Calculated properties

r2SCAN+D3(BJ) predicts that Cd2TiSiO6 in Fm-3m has a bulk modulus B0 of 235 GPa.
DFT (PBEsol) predicts that SiSn in #164 has a bulk modulus B0 of 56 GPa.
DFT (r2SCAN) predicts that RuFeTe4 in #10 has a bulk modulus B0 of 105 GPa.
DFT (PBE) predicts that InGaAlP3 in #44 has a bulk modulus B0 of 72 GPa.
DFT (r2SCAN) gives Lu2YN3 in #71 a bulk modulus B0 of 180 GPa.
PET-MAD-S 1.6 (machine-learned potential) gives B3NPAs in #156 a bulk modulus B0 of 188 GPa.
PET-OMAD-S (machine-learned potential) gives MoSi4C5 in #156 a bulk modulus B0 of 214 GPa.
EAM (force field) predicts that CoAg2Cu in #160 has a bulk modulus B0 of 126 GPa.
PET-OMat-S (machine-learned potential) predicts that Li2GaPTe in P4/mmm has a bulk modulus B0 of 40 GPa.
DFT (LDA) gives CdBrI in #115 a bulk modulus B0 of 22 GPa.
AM05 gives Be2TeS in #115 a bulk modulus B0 of 77 GPa.
In the lab, MgH2O2 (P-3m1) shows a bulk modulus of 39.6 GPa (brucite (CdI2-type, trigonal), 300 K, synchrotron powder X-ray diffraction under pressure). DFT (LDA) gives brucite MgH2O2 in #164 a bulk modulus B0 of 73 GPa.
Stillinger-Weber (force field) predicts that Cd5SeTe4 in #160 has a bulk modulus B0 of 45 GPa.
PET-OMat-S (machine-learned potential) gives Pd2CoNiGe2 in #187 a bulk modulus B0 of 170 GPa.
Experiment gives Sn (Fd-3m) a bulk modulus of 42.5 GPa (semiconducting form). DFT (PBE) gives alpha-Sn in #227 a bulk modulus B0 of 36 GPa.
PET-MAD-S 1.6 (machine-learned potential) gives HgZn4S5 in R3m a bulk modulus B0 of 70 GPa.
DFT (r2SCAN) gives Y2InN3 in #164 a bulk modulus B0 of 172 GPa.
DFT (r2SCAN) gives CrB-type ThRh a bulk modulus B0 of 119 GPa.
PET-OMat-S (machine-learned potential) gives WNiAl10 in P312 a bulk modulus B0 of 111 GPa.
PET-OMat-S (machine-learned potential) gives PdRuSi2 in P21/m a bulk modulus B0 of 169 GPa.
DFT (r2SCAN) gives HfTaC2 in #123 a bulk modulus B0 of 297 GPa.
Experiment gives ZrSiTe (P4/nmm) a bulk modulus of 40.9 GPa (single crystal, high-pressure single-crystal X-ray diffraction). MACE-MPA-0+D3(BJ) (machine-learned potential) gives ZrSiTe in #129 a bulk modulus B0 of 106 GPa.
DFT (PBEsol) predicts that Sr2HfZrO6 in #123 (under 6 GPa pressure) has a bulk modulus B0 of 196 GPa.
GFN1-xTB (tight binding) gives TiVC2 in #74 a bulk modulus B0 of 247 GPa.
PET-OMat-S (machine-learned potential) predicts that Ni2PtPd in #139 has a bulk modulus B0 of 195 GPa.
PET-MAD-S 1.6 (machine-learned potential) predicts that Ti2Al3C4 in #194 has a bulk modulus B0 of 174 GPa.
AM05 gives HfCu in #221 a bulk modulus B0 of 153 GPa.
PET-MAD-S 1.6 (machine-learned potential) gives MgCd2HgSe4 in #38 a bulk modulus B0 of 47 GPa.
As measured, HgS (P3221) has a bulk modulus of 19.4 GPa (cinnabar, diamond-anvil powder XRD). DFT (LDA) predicts that cinnabar (HgS) in #154 has a bulk modulus B0 of 39 GPa.
SevenNet-l3i5 (machine-learned potential) predicts that Mo2Ag2Cu in #107 has a bulk modulus B0 of 175 GPa.
MACE-MPA-0 (machine-learned potential) predicts that LiCdGa2 in #10 has a bulk modulus B0 of 37 GPa.
DFT (PBE) gives Ca2ZrTiO6 in #123 (in the unit cell of Sr2ZrTiO6) a bulk modulus B0 of 142 GPa.